Calculated properties

Task: estimate the PBE result for ThCr2Si2-type YIr₂Si₂ (at 9 GPa) (remark: without LO-TO splitting).
Answer: top zone-centre optical mode 531 cm^-1

Q: What does PBE give for MgZnO₂ (space group P3m1) (+1.5% shear strain between [1-100] and [11-20]) (remark: without LO-TO splitting)?
A: The top zone-centre optical mode is 512 cm^-1.

When unstrained TiO2 (rutile, P42/mnm) is measured, the highest zone-centre phonon is 826 cm⁻¹ (B2g, highest Raman-active mode).
Q: What does GFN1-xTB (tight binding) give for brookite TiO₂ (space group Pbca) (-1.5% biaxial strain in the (100) plane) (remark: without LO-TO splitting)?
A: The top zone-centre optical mode is 773 cm^-1.

Task: estimate the SevenNet-l3i5 (machine-learned potential) result for Sr₂SnRuO₆ (space group I4/m) (remark: without LO-TO splitting).
Answer: top zone-centre optical mode 705 cm^-1

Q: What does PBE give for B2 NiAl (remark: without LO-TO splitting)?
A: The top zone-centre optical mode is 290 cm^-1.

Task: estimate the PBEsol result for InBi (space group Fm3̄m) (remark: without LO-TO splitting).
Answer: top zone-centre optical mode 96 cm^-1

As measured, CuAlO2 (delafossite, R-3m) has a highest zone-centre phonon of 767 cm⁻¹ (powder, Raman spectroscopy).
Q: What does r²SCAN give for 2H delafossite CuAlO₂ (remark: without LO-TO splitting)?
A: The top zone-centre optical mode is 862 cm^-1.

Task: estimate the SevenNet-l3i5 (machine-learned potential) result for Li₂NbAsO₆ (space group R3̄) (remark: without LO-TO splitting).
Answer: top zone-centre optical mode 821 cm^-1

Q: What does SevenNet-0 (machine-learned potential) give for Sr₂Ca₂As₂O (space group Imm2) (remark: without LO-TO splitting)?
A: The top zone-centre optical mode is 343 cm^-1.

Task: estimate the PBE result for CSi₂O₆ (space group C222) (remark: without LO-TO splitting).
Answer: top zone-centre optical mode 1238 cm^-1

Task: estimate the SevenNet-0 (machine-learned potential) result for Sn₂PbSi₅ (space group P4̄2m) (remark: without LO-TO splitting).
Answer: top zone-centre optical mode 393 cm^-1

Task: estimate the PBEsol result for Ag₆GaSb (space group Pmm2) (remark: without LO-TO splitting).
Answer: top zone-centre optical mode 164 cm^-1

Task: estimate the PET-MAD-S 1.6 (machine-learned potential) result for Ti₂CSi (space group Pmmn) (remark: without LO-TO splitting).
Answer: top zone-centre optical mode 663 cm^-1

Task: estimate the PBE result for Ge₅Si₃ (space group P3m1) (+3.6% uniaxial strain along [1-100]) (remark: without LO-TO splitting).
Answer: top zone-centre optical mode 447 cm^-1

In the lab, Si0.5Ge0.5 (diamond-type random alloy, Fd-3m) shows a highest zone-centre phonon of 490 cm⁻¹ (film, 300 K, Raman scattering).
Q: What does Tersoff (force field) give for zinc blende SiGe (+1.6% biaxial strain in the (110) plane) (remark: without LO-TO splitting)?
A: The top zone-centre optical mode is 440 cm^-1.

Q: What does MACE-MPA-0 (machine-learned potential) give for Ru₃Co₅Si₈ (space group Cm) (remark: without LO-TO splitting)?
A: The top zone-centre optical mode is 391 cm^-1.